Computed values

Nb₁₁Mo [Cmmm, orthorhombic], (010) surface plane, thickness t = 20.8 Å
functional: DFT (PBEsol)
surface energy per unit area: 2.35 J m-2

BaVS₂O₈ [R-3, rhombohedral], neutral Vac(S), supercell of 36 atoms
functional: r²SCAN+D3(BJ)
total spin moment ms of the cell: 3 Bohr magnetons
highest spin moment of any atom: 0.803 Bohr magnetons

Ta₂AgF₁₂ [P-1, triclinic]
functional: r²SCAN+D3(BJ)
unit cell dimension a: 5.044 Å
unit cell dimension b: 5.468 Å
c: 8.871 Å
measured: a = 9.044, b = 5.596, c = 5.198 Å (diffraction, on the paper's own axes)

Ba₆PdAg₅ [C2/m, monoclinic], neutral Pdᵢ, supercell of 36 atoms
functional: HSEsol
density of states within about 0.4 eV of the Fermi energy: 0.643 states/eV per atom